{"formula": "CrAs", "sg": "P63/mmc", "expt.": "CrAs (Pnma): volume 15.57 Å³/atom (diffraction)", "xc": "PBE", "volume [Å³ per atom]": 16.3}
{"formula": "NbVMoO8", "sg": "P1, triclinic", "xc": "r²SCAN", "volume [Å³ per atom]": 13.5}
{"formula": "CoCr2O7", "sg": "C2, monoclinic", "xc": "r²SCAN+U", "volume [Å³ per atom]": 13.5}
{"formula": "MnBeB", "sg": "P-62m, hexagonal", "xc": "PBE", "volume [Å³ per atom]": 7.6}
{"formula": "LiUO3", "sg": "Cmcm, orthorhombic", "xc": "r²SCAN", "volume [Å³ per atom]": 11.8}
{"formula": "RhBC2N2", "sg": "P-4m2, tetragonal", "xc": "r²SCAN", "volume [Å³ per atom]": 8.7}
{"formula": "LaAuAl", "sg": "Imm2", "xc": "r²SCAN", "volume [Å³ per atom]": 23.7}
{"formula": "potassium nitrite (KNO2)", "sg": "Cm, monoclinic", "expt.": "volume 18.41 Å³/atom (diffraction)", "xc": "HSE06", "volume [Å³ per atom]": 19.0}
{"formula": "cobalt(II) pyroarsenate (Co2As2O7)", "sg": "P-31m, trigonal", "expt.": "Co2As2O7 (P-1): volume 11.81 Å³/atom (295 K, diffraction)", "xc": "PBE+U", "volume [Å³ per atom]": 14.1}
{"formula": "Sr4CuO5", "sg": "Cmcm, orthorhombic", "xc": "r²SCAN", "volume [Å³ per atom]": 16.1}
{"formula": "FeGa2", "sg": "P42/mmc", "xc": "r²SCAN", "volume [Å³ per atom]": 15.2}
{"formula": "KLaTcO4", "sg": "P4/nmm", "xc": "r²SCAN", "volume [Å³ per atom]": 14.7}
{"formula": "LaZn2Ga2", "sg": "P4/nmm", "xc": "r²SCAN", "volume [Å³ per atom]": 19.5}
{"formula": "HfNbN2", "sg": "P4/mmm, tetragonal", "case": "NM calculation", "xc": "r²SCAN", "volume [Å³ per atom]": 11.2}
{"formula": "Sr2FeCrO6", "sg": "Fm-3m, cubic", "xc": "r²SCAN", "volume [Å³ per atom]": 11.3}
{"formula": "CsHgI3", "sg": "P4332", "xc": "PBE", "volume [Å³ per atom]": 105.4}